[DFT-PBEsol] orthorhombic Ca₂Mg₄Zn₅ in Ibam: formation energy from the elements = -0.12 eV per atom
[r²SCAN, quasi-harmonic to first order] tetragonal LiScHf₂N₄ in I-4m2: mean linear thermal expansion coefficient at 300 K from r2SCAN = 10.8 10⁻⁶/K, linear thermal expansivity α averaged from 300 K to 1000 K using the r2SCAN meta-GGA = 12.0 10⁻⁶/K, thermodynamic Gruneisen parameter γth at T = 300 K from the r2SCAN meta-GGA = 2.38
[r²SCAN+rVV10 with independent particles and r²SCAN+rVV10's gap] Sn3Ir2Te3 in R-3, gap: own, wavelength: 589, thickness: 500: variation of the optical absorption onset with polarisation = 0.20 eV, optical absorption coefficient α at 589 nm = 35.10 per μm, photovoltaic efficiency limit for an absorber thickness of 500 nm = 4.4 %, ion-clamped dielectric constant within the independent-particle approximation (IPA) = 18.75
[DFT (r2SCAN)] tetragonal LiMgIrAl in P4/nmm: formation energy from the elements = -0.61 eV per atom
[r²SCAN+D4] monoclinic W₂MoS₆ in Cm: CBM effective mass = 0.59 m_0
[DFT (r2SCAN)] tetragonal MgIn₂ in I4/mmm: cell volume per atom = 23.9 Å³ per atom
[DFT (r2SCAN)] monoclinic NdVO₄ in P2₁/c: B0 = 113 GPa
[DFT (r2SCAN)] rhombohedral MgPtSn in R-3m: bandwidth of hyperbolic dispersion = 0.00 eV, CIE 1976 a,b chroma = 12, CIE L* = 81, colour coordinate a* = -4, colour coordinate b* = 11, smallest eigenvalue of the plasma frequency tensor = 5.57 eV
[DFT (r2SCAN)] PaS in Fm-3m: cell volume per atom = 21.0 Å³ per atom
[r²SCAN+rVV10] trigonal SiPCl in P-3m1: cell volume per atom = 22.2 Å³ per atom
[hybrid DFT (HSE06)] orthorhombic KNa₂BO₃ in Pmmn: theoretical E_gap = 4.68 eV
[DFT (r2SCAN)] KVW3O12 in R3: crystal density = 5.19 g/cc, decomposition energy ΔEd (compound minus competing phases) = 23 meV/atom, cohesive energy (E_coh) = 6.10 eV per atom
[isotropic Eliashberg theory in PBEsol] tetragonal Hf₂TcH in I-4m2: superconducting critical temperature Tc from the isotropic Eliashberg equations = 0.8 K
[DFT (r2SCAN)] monoclinic Si₁₇N₂₁ in C2/m: crystal density = 3.01 g/cc, decomposition energy ΔEd (compound minus competing phases) = 68 meV/atom, cohesive energy (E_coh) = 5.91 eV per atom
[DFT (r2SCAN)] orthorhombic Cr₃GeC in Cmcm: maximum on-site magnetic moment = 1.99 μB, magnetisation μ0M = 0.00 T, spin polarization ratio at the Fermi energy (absolute value) = 0.0 %, ferromagnetic stabilization energy relative to the lowest competing magnetic order = -115 meV per magnetic atom
[DFT (r2SCAN)] β-SnS in Cmcm: electronic dielectric constant = 16.59 [measured: SnS (Pnma): electronic permittivity = 14 (single crystal, along c, 300 K, oscillator fit to polarised far-infrared reflectivity)]
[DFT (r2SCAN)] monoclinic Rb₂MgSiS₄ in C2: formation energy from the elements = -1.38 eV per atom
[DFT (r2SCAN)] Zr3Pb in I4/mmm: net magnetic moment μ = 0.00 μB per atom
[r²SCAN+rVV10] Bi2O2S in Cmce: lowest Γ-point optical vibrational wavenumber = -4 cm^-1, highest phonon frequency at Γ with the non-analytical term correction = 544 cm^-1
[optB86b-vdW] orthorhombic Sb(NH₂)S in Immm: cell volume per atom = 15.1 Å³ per atom
[DFT (r2SCAN)] tetragonal Mg₅Pt₅Zn₆Al₄ in I-4: net magnetic moment μ = 0.00 μB per atom
[DFT (r2SCAN)] rhombohedral MgPb₂P₂ in R-3m: formation energy from the elements = -0.27 eV per atom
[a fit to the RPA's screening (on r²SCAN's bands)] tetragonal MgGeN₂ in I-42d: inverse screening radius = 1.38 Å⁻¹
[r²SCAN+rVV10] orthorhombic RbAg₂TaSe₄ in Ama2: formation energy from the elements = -0.76 eV per atom